HSEsol predicts that schafarzikite (FeSb2O4) has a spin moment at the Fe site of 3.44 μB. As measured, it has an ordered moment of 3.8 μB (for Fe, 4.2 K, neutron powder diffraction).
B3LYP gives CeS in Fm-3m a spin moment at the Ce site of 1.04 μB. In the lab, CeS (Fm-3m) shows an ordered moment of 0.57 μB (for Ce).
r2SCAN-L predicts that C54 TiSi2 in Fddd has a length of lattice vector a of 4.784 angstrom, a unit cell dimension b of 8.240 angstrom and a unit cell dimension c of 8.526 angstrom. As measured, it has a = 4.8, b = 8.268, c = 8.552 Å (diffraction, on the paper's own axes).
r2SCAN meta-GGA predicts that wurtzite-stannite Cu2CdGeS4 in Pmn21 has a heat of formation of -0.5 eV per atom.
CAM-B3LYP predicts that rock-salt CrN in Fm-3m (on the r2SCAN structure) has a calculated band gap E_g of 4.2 eV.
HSEsol gives w-InN an incompressibility of 154 GPa. Measurements on it find a bulk modulus of 125.5 GPa (powder, x-ray diffraction in a diamond-anvil cell).
optB86b-vdW predicts that Ba6Al4B14O33 in P-1 has a length of lattice vector a of 7.034 angstrom, a unit cell dimension b of 13.881 angstrom, a unit cell dimension c of 14.748 angstrom, a lattice angle α of 86.31 deg, a unit-cell angle β of 89.08 deg and a γ of 83.33 deg.
DFT (PBE) gives Ag2KPS4 in I-42m a heat of formation of -0.5 eV per atom.
r2SCAN0 gives Mg7Si4O16H2 in C2 (remark: in the model cell's axes, which needn't be the real crystal's) a C11 of 282 GPa, a C12 of 71.1 GPa, a C13 of 94.0 GPa, a C33 of 308 GPa, a C44 of 98.4 GPa and a C66 of 93.2 GPa.
LAK predicts that AgHf in P4/nmm has a mean atomic volume of 20 Å³/atom.
HSEsol gives Rb4GeP4Se12 in Pca21 a length of lattice vector a of 14.439 angstrom, a unit cell dimension b of 7.334 angstrom and a unit cell dimension c of 24.261 angstrom. Measurements on it find a = 14.188, b = 7.357, c = 24.291 Å (293 K, diffraction, on the paper's own axes).
SCAN gives powellite (MoCaO4) a heat of formation of -2.8 eV per atom. Measurements on MoCaO4 (I41/a) find a formation enthalpy of -1546 kJ/mol (tetragonal, 298 K).
OFR2 predicts that Pd2Si in P-62m has a mean atomic volume of 14 Å³/atom. In experiments on it, the volume is 13.94 Å³/atom (diffraction).
revTPSS gives GaTi2N in P63/mmc an isotropic modulus of rigidity of 120 GPa, an isotropic modulus of elasticity E of 292 GPa, an orientation-averaged Poisson's ratio of 0.217, a C11 of 326 GPa, a C12 of 86.3 GPa and a C13 of 106 GPa.
MS2 gives MnNaF3 in Pnma (remark: in its own antiferromagnetic order) a net spin moment of 0.0 μ_B/atom.
r2SCAN meta-GGA predicts that Zn3P2S8 in P-4n2 has a heat of formation of -0.6 eV per atom.
r2SCAN meta-GGA gives CaIrO3 in Cmcm a mean atomic volume of 11 Å³/atom. Measurements on it find a volume of 11.34 Å³/atom (diffraction).
AM05 predicts that sillenite Bi12GeO20 has an incompressibility of 54 GPa. In experiments on it, the bulk modulus is 63.3 GPa.
vdW-DF-cx predicts that rocksalt LaP has a length of lattice vector a of 5.993 angstrom. As measured, it has a = 6.025 Å (NaCl type).
AM05 predicts that CsInTe2 in C2/c has a mean atomic volume of 44 Å³/atom. In experiments on CsInTe2 (C2/c), the volume is 42.56 Å³/atom (293 K, diffraction).
vdW-DF-cx predicts that In3Pd2 in P-3m1 has a length of lattice vector a of 4.530 angstrom and a unit cell dimension c of 5.550 angstrom. Experimentally, it has a = 4.53, c = 5.5 Å (D5_13 type).
r2SCAN+rVV10 predicts that scheelite HfGeO4 has an incompressibility of 244 GPa. In experiments on it, the bulk modulus is 242 GPa (high-pressure angle-dispersive powder X-ray diffraction).
PBE+D3 predicts that NbSbO4 in Pna21 has a heat of formation of -2.1 eV per atom.
r2SCAN0 predicts that chalcopyrite CdSiAs2 in I-42d has a static ε_r of 12.